Simulation summary

With PBEsol, we obtain for Ge₂N₂O (space group Cmc2₁, #36) (biaxially strained by -2.4% in the (100) plane) (remark: doubtful) a direction-averaged hole mass m_h (harmonic mean) of 2.088 m₀.

With rigid-ion Morse (force field), we obtain for zirconium germanate (space group P2₁, #4) (remark: doubtful: it relaxed to a cell whose proportions differ from the given one's by over 8%) a bulk modulus B of 258 GPa. In the lab, ZrGeO4 (I41/a) shows a bulk modulus of 238 GPa (high-pressure angle-dispersive powder X-ray diffraction).

Calculations on nickel(II) sulfide (space group P6₃/mmc, #194) (at the lattice parameters of NiSe) with LDA yield a net magnetization of 0.0 μB per atom.

With r2SCAN0, we obtain for Ga₂SeTe (space group Fmmm, #69) (biaxially strained by +1% in the (001) plane) (remark: doubtful: the step to a band edge, which was taken from another method's bands, may not hold here) a theoretical bandgap of 1.4 eV. Experiment gives GaTe0.5Se0.5 (alloy, monoclinic, C2/m) a band gap of 1.8 eV (nanostructure, photoluminescence).